Computed values

## HfTiSSe3 (P3m1), As substituting for Se (site 6 of 6), 1 in 18
r2SCAN+D3(BJ) results
unit-cell parameter a: 3.612 angstrom
length of lattice vector c: 23.91 angstrom
avg. dopant–NN distance (3 neighbors): 2.629 angstrom
lattice volume change on a per-atom basis: -1.220 %

## orthorhombic AuIn<sub>3</sub>SnSb (Pmm2, No. 25), Zn<sub>Sn</sub>, 1 in every 4 substituted
DFT (r2SCAN) results
unit-cell parameter a: 4.581 angstrom
length of lattice vector b: 5.137 angstrom
length of lattice vector c: 6.817 angstrom
avg. dopant–NN distance (8 neighbors): 2.869 angstrom
lattice volume change on a per-atom basis: -3.469 %

## MnIr7 (I4/mmm)
DFT (r2SCAN) results
unit-cell parameter a: 5.418 angstrom
length of lattice vector c: 7.687 angstrom

## RbNa2AsO4 (I222)
DFT (r2SCAN) results
unit-cell parameter a: 5.784 angstrom
length of lattice vector b: 5.786 angstrom
length of lattice vector c: 7.466 angstrom
calculated density: 3.594 g/cm3
average nearest-neighbor distance ⟨d<sub>NN</sub>⟩: 2.005 angstrom
average distance between As and its 4 nearest neighbours: 1.708 angstrom

## CaPtSi (P213)
DFT (r2SCAN) results
unit-cell parameter a: 6.344 angstrom
calculated density: 6.847 g/cm3
average nearest-neighbor distance ⟨d<sub>NN</sub>⟩: 2.598 angstrom
average distance between Si and its 3 nearest neighbours: 2.311 angstrom
expt.: a = 6.32 Å

## trigonal RbCdBiBr<sub>6</sub> (P312, No. 149)
hybrid DFT (HSE06) results
unit-cell parameter a: 7.351 angstrom
length of lattice vector c: 7.644 angstrom
calculated density: 4.114 g/cm3
average nearest-neighbor distance ⟨d<sub>NN</sub>⟩: 2.886 angstrom
average distance between Br and its 2 nearest neighbours: 2.836 angstrom

## full-Heusler MnPd<sub>2</sub>Sn, Ga<sub>Sn</sub>, 1 in every 8 substituted
DFT (r2SCAN) results
unit-cell parameter a: 6.363 angstrom
avg. dopant–NN distance (8 neighbors): 2.665 angstrom
lattice volume change on a per-atom basis: -1.306 %

## monoclinic Au<sub>3</sub>Ag<sub>2</sub>In<sub>2</sub> (C2/m, No. 12)
DFT (PBEsol) results
unit-cell parameter a: 13.08 angstrom
length of lattice vector b: 3.087 angstrom
length of lattice vector c: 7.160 angstrom
calculated density: 13.17 g/cm3
average nearest-neighbor distance ⟨d<sub>NN</sub>⟩: 2.805 angstrom
lattice parameter β (conventional cell): 115.3 degrees

## hexagonal V<sub>2</sub>Fe<sub>3</sub>Si (P6<sub>3</sub>/mmc, No. 194), Ti<sub>V</sub>, 1 in every 12 substituted
DFT (PBEsol) results
unit-cell parameter a: 4.637 angstrom
length of lattice vector c: 7.448 angstrom
avg. dopant–NN distance (16 neighbors): 2.749 angstrom
lattice volume change on a per-atom basis: 0.568 %

## orthorhombic ordered Hf<sub>0.5</sub>Zr<sub>1.5</sub>N (Amm2, No. 38)
DFT (r2SCAN) results
unit-cell parameter a: 3.289 angstrom
length of lattice vector b: 7.662 angstrom
length of lattice vector c: 7.593 angstrom

## tetragonal Ca<sub>3</sub>Ni<sub>4</sub>Si<sub>4</sub>N<sub>3</sub> (I4/mmm, No. 139), Al<sub>Si</sub> (site 1 of 2), 12.5% Al-doped
DFT (r2SCAN) results
unit-cell parameter a: 3.622 angstrom
length of lattice vector c: 29.72 angstrom
mean dopant–nearest-neighbour distance: 1.784 angstrom
lattice volume change on a per-atom basis: 0.946 %

## rhombohedral LaZnAsN (R3m, No. 160)
DFT (r2SCAN) results
unit-cell parameter a: 3.983 angstrom
length of lattice vector c: 18.13 angstrom
calculated density: 5.864 g/cm3
average nearest-neighbor distance ⟨d<sub>NN</sub>⟩: 2.184 angstrom
separation of the closest pair of atoms: 1.914 angstrom